First-principles data

ReMo2WS8 in P-6m2 (+3% [11-20] uniaxial strain, lateral dimensions fixed) was studied in PBE+D3(BJ), where its density of states within about 0.4 eV of the Fermi level equals 0.271 states/eV per atom, its energy relative to the unstrained cell equals 7.620 meV/atom and its uniaxial stress, positive in tension equals 4.594 GPa.
Within DFT-PBEsol, Ta2Nb3V2C7 in R3m is found to have an energy of formation of -0.59 eV per atom.
Within DFT (LDA), stannite CFTS (+1.5% uniaxial deformation along [110]) is found to have a theoretical band gap of 0.00 eV. When unstrained Cu2FeSnS4 (tetragonal stannite, I-42m) is measured, the band gap is 1.32 eV (powder, UV-Vis-NIR absorption).
Within DFT-PBE, a two-dimensional (2D) nanosheet of WNbSe3S (+3.2% equibiaxial in-plane strain) is found to have a density of states within about 0.2 eV of the Fermi level of 0.485 states/eV per atom.
Within DFT-PBEsol, TiSi4C5 in R3m ((0001) in-plane biaxial strain of -2%) is found to have a volume of 10.5 Å³ per atom.
Within DFT-PBEsol, HfN (hafnium nitride) in P63/mmc is found to have a density of states within about 0.2 eV of the Fermi level of 0.371 states/eV per atom.
Within DFT-PBEsol, SnLi4O4 in P-1 is found to have a density of 3.742 g/cm³, a mean distance to the nearest neighbour of 1.949 Å, a lattice constant a of 5.168 Å, a lattice constant b of 5.303 Å, a lattice constant c of 7.856 Å and a mean distance from the Sn site to its 4 nearest neighbours of 2.012 Å.
Within DFT-PBEsol, ordered InP0.5Sb0.5 in R3m (at 2 GPa) (remark: doubtful) is found to have a density of states within about 0.2 eV of the Fermi level of 0.040 states/eV per atom.
Within AM05, Th5Sb3 in P63/mcm (at 2 GPa) is found to have a theoretical band gap of 0.00 eV.
NaLiS2 in P-6m2 was studied in MACE-MPA-0+D3(BJ) (machine-learned potential), where its bulk modulus equals 33 GPa.
Within DFT (LDA), AlH3 (aluminum hydride) in R-3c is found to have a theoretical band gap of 1.78 eV. Experimentally, it has an optical gap of 3.72 eV (powder, UV-vis diffuse reflectance absorption edge).
Within AM05, Mn2Ba2Sb2O in P63/mmc ((0001) in-plane biaxial strain of +2%) is found to have a net moment of 1.37 μB per atom.